First-principles data

Crystal, Symmetry, System, lab value, Theory, Volume [Å³/atom]
Li2AgHF2, P-3m1, -, -, PBE+D3(BJ), 10.1
Cs3NbAl2Si3, P-62m, -, -, PET-OMat-S (machine-learned potential), 34.3
MgCd3S4, Pm, -, -, r2SCAN, 24.7
BaSrMg4Bi4 intermetallic, P-3m1, uniaxial strain ε = +2.4% along [1-100], -, PBE, 34.3
Na2TiWO6, P4/mmm, -, -, r2SCAN, 11.6
BaAu5 intermetallic, P6/mmm, -, volume 21.23 Å³/atom (diffraction), rSCAN, 22.4
aluminum gallium antimonide (Al3GaSb4), P-43m, -, -, PBE, 30.2
wurtzite gallium antimonide, -, at 2 GPa, -, PET-OMAD-S (machine-learned potential), 27.4
GaBNAs, P-6m2, -, -, LDA, 16.5
copper, -, -, "volume 11.79 Å³/atom (293 K, diffraction)", PBE, 11.9
Ti2PtPdSi4, Pm, -, -, WC, 15.3
Fe3Mn, P4/mmm, -, -, PBEsol, 10.7
yttrium cadmium aluminum sulfide (Y3CdAlS7), P63, -0.75% isotropic strain within the (0001) plane, -, PBEsol, 20.3
NaLaSn2O6, Fm-3m, at 10 GPa, -, LDA, 12.2
barium strontium hafnium oxide (BaSr2Hf3O9), P-3m1, -, -, PBEsol, 13.9
Al4As3P, P3m1, -, -, GFN1-xTB (tight binding), 21.5
tetragonal lanthanum dicarbide, -, -, volume 16.95 Å³/atom (diffraction), PET-OMat-S (machine-learned potential), 17.1
ScAlP2, P3m1, at 2 GPa, -, PBE, 22.9
hexagonal boron nitride, -, -, volume 9.04 Å³/atom (diffraction), vdW-DF2, 9.5
Mg3Ru2, P4132, -, volume 16.63 Å³/atom (diffraction), PBE, 16.8
cubic lead zirconate, Pm-3m, at 4 GPa, "PbZrO3 (Pbam) at ambient pressure: volume 14.25 Å³/atom (300 K, diffraction)", PET-OMat-S (machine-learned potential), 14.3
tin lead germanide (SnPbGe2), R3m, -, -, PBEsol, 30.1
TiO2-II, Pbcn, -1.5% uniaxial strain along [001], unstrained TiO2 (P42/mnm): volume 10.41 Å³/atom (diffraction), SevenNet-l3i5+D3(BJ) (machine-learned potential), 10.3
tin platinum selenide (SnPt2Se6), P-3m1, -, -, PBE+D3(BJ), 21.6
B2 MgLa, Pm-3m, -, volume 31.17 Å³/atom (diffraction), MACE-MPA-0 (machine-learned potential), 31.2
AuSbTe2, R3m, -1.5% isotropic strain within the (0001) plane, -, PBE, 27.6
double perovskite MgLa2TiO6, -, -1.5% isotropic strain within the (001) plane, unstrained MgLa2TiO6 (P21/c): volume 12.10 Å³/atom (diffraction), PBE, 12.3
Co2Fe, I4/mmm, -, -, PBE, 11.2
Li2CuBi, Fm-3m, at 4 GPa, -, PET-MAD-S 1.6 (machine-learned potential), 15.5
Pd4SiGe3, P21/m, at 9 GPa, -, PBEsol, 14.7
gold copper germanide (AuCu3Ge4), P2/m, uniaxial strain ε = +3% along [100], -, PBEsol, 16.3
SnSiO4, C2, -, -, LDA, 17.3